According to PBEsol, NbW2ReS8 (Pmm2, No. 25) (-0.8% [001] uniaxial strain) has a calculated E_g (direct) of 1.283 eV.
At the PBEsol level, Ta3Co8Al (C2/m) shows an atomic volume of 12 A^3/atom.
According to PET-OMat-S (machine-learned potential), Nd2NiO4 (I4/mmm, No. 139) has an atomic volume of 14 A^3/atom. Measurements on it find a volume of 12.96 Å³/atom (diffraction).
At the WC level, MgSnN2 (P3m1) (-3% biaxial strain in the (0001) plane) shows a lowest zone-center optical phonon frequency (negative if imaginary) of 113.8 cm⁻¹.
At the PBE+D3(BJ) level, ScTaCl8 (P2, No. 3) shows a ⟨d⟩ from the Ta site to its 6 NNs of 2.378 Å.
At the r2SCAN level, ordered Mg0.25Cd0.75S0.5Se0.5 (Amm2, No. 38) (+1.2% biaxial strain parallel to (010)) shows an effective mass of electrons of 0.16 m_0.
According to PBEsol, B2 CoFe (1.5 GPa) (remark: without LO-TO splitting) has a top zone-centre optical mode of 260 cm⁻¹.
At the PBEsol level, ordered Zr0.5Hf0.5C (Pmmn, No. 59) shows an electronic DOS in a window of about ±0.2 eV centered on the Fermi energy of 0.145 states/eV per atom.
At the r2SCAN level, K2PbCuCl6 (Fm-3m, No. 225) (lattice fixed to that of K2PbCuBr6) shows a calculated VBM–CBM gap of 0.0 eV.
According to r2SCAN, TaNbCN (P4/mmm, No. 123) (+1.2% biaxial strain parallel to (001)) has an a-axis lattice constant of 3.174 Å, a c-axis lattice parameter of 4.430 Å, a ρ_calc of 11.16 g/cm^3, a mean nearest-neighbour distance of 2.215 Å, a minimum first-shell distance around Nb of 2.215 Å and a maximum first-shell bond length around niobium of 2.245 Å.
According to r2SCAN, TiNb2MoCo8 (P-4m2, No. 115) (-1% biaxial strain parallel to (100)) (remark: doubtful) has an electronic DOS in a window of about ±0.4 eV centered on the Fermi energy of 1.078 states/eV per atom, a spin polarization near E_F of -18.58 % and a largest atomic spin magnetic moment of 1.754 μ_B.
According to PBE, SrTiO3 (P4mm, No. 99) (lattice fixed to that of BaTiO3) (remark: without LO-TO splitting) has a top zone-centre optical mode of 616 cm⁻¹. In the lab, unstrained SrTiO3 (cubic perovskite, Pm-3m) shows a highest zone-centre phonon of 544 cm⁻¹ (single crystal, 300 K, infrared ellipsometry).
At the PBE level, Ta2WMoS8 (Pmm2) (+0.8% uniaxial strain along [100]) shows an electronic DOS in a window of about ±0.4 eV centered on the Fermi energy of 0.405 states/eV per atom.
According to PBE, ordered W0.5Mo0.5N (Pmm2, No. 25) (uniaxially strained by -1.5% along [001], zero transverse strain) has an electronic DOS in a window of about ±0.2 eV centered on the Fermi energy of 0.522 states/eV per atom, a mean carrier speed at the Fermi energy of 5.462 10⁵ m/s, an E_strain of 4.642 meV per atom and a tension-positive uniaxial stress of -9.591 GPa.
At the PBEsol level, Ga3Al3P4As2 (Pmm2, No. 25) (+2% [010] uniaxial strain) shows an atomic volume of 22 A^3/atom.
At the HSE06 level, NiZrO3 (R3c) shows a net magnetic moment μ of 0.0 μB per atom.
According to LDA, In2AlAs2Sb (Imm2, No. 44) (uniaxially strained by +2% along [001], zero transverse strain) has a mean nearest-neighbour distance of 2.597 Å, a minimum first-shell distance around As of 2.516 Å and a maximum first-shell bond length around arsenic of 2.645 Å.
According to r2SCAN, elpasolite K2NaAlF6 (remark: doubtful) has a harmonic mean of the directional hole effective masses of 3.661 m_0.
At the rVV10 level, hexagonal GeSb4Te7 (P-3m1) (-0.8% biaxial strain in the (0001) plane) shows a relative change in the (0001) interplanar spacing of 0.887 %.
At the PET-MAD-S 1.6 (machine-learned potential) level, MgZnO2 (P-3m1) (+1.2% uniaxial strain along [11-20]) (remark: without LO-TO splitting) shows a top zone-centre optical mode of 666 cm⁻¹.
According to PBEsol+U, GdPtHgMg (F-43m, No. 216) (lattice fixed to that of GdPtHgCd) has a net magnetic moment μ of 1.8 μB per atom.
According to PBE, Ti3NbCo8 (R3m, No. 160) has an electronic DOS in a window of about ±0.4 eV centered on the Fermi energy of 1.397 states/eV per atom.
According to PBE, MgAg4Cd2Sn (R-3m, No. 166) has an electronic DOS in a window of about ±0.2 eV centered on the Fermi energy of 0.271 states/eV per atom.
According to PET-MAD-S 1.6 (machine-learned potential), ordered In0.75Al0.25N (P-43m, No. 215) has an atomic volume of 14 A^3/atom.
According to PET-MAD-S 1.6+D3(BJ) (machine-learned potential), In3GaTeSe3 (P3m1) (+2% uniaxial strain along [0001]) has an atomic volume of 30 A^3/atom.
According to PBEsol, LiRuP (P-62m, No. 189) has a heat of formation of -0.6 eV atom⁻¹.
At the HSE06+D3(BJ)-ATM level, KBiTi2O6 (Fm-3m, No. 225) (6 GPa) shows a calculated VBM–CBM gap of 3.0 eV. In experiments on K0.5Bi0.5TiO3 (alloy, P4mm) at ambient pressure, the optical gap is 3.01 eV (ceramic, direct, UV-visible).
At the PBE level, TaIrCo2 (P4/mmm, No. 123) shows a heat of formation of -0.4 eV atom⁻¹.
At the SevenNet-l3i5 (machine-learned potential) level, ordered InP0.75Sb0.25 (Amm2, No. 38) shows a heat of formation of -0.2 eV atom⁻¹.
At the LDA level, TiMnSi2 (Pmn21) (remark: doubtful: it includes the strain energy of another functional's geometry) shows a heat of formation of -0.6 eV atom⁻¹.
According to MACE-MPA-0 (machine-learned potential), NaPt2S3 (R-3m, No. 166) has an atomic volume of 21 A^3/atom.
According to LDA, rock-salt SnS (Fm-3m, No. 225) has a bulk modulus of 64 GPa. Measurements on SnS (alpha) find a bulk modulus of 36.6 GPa.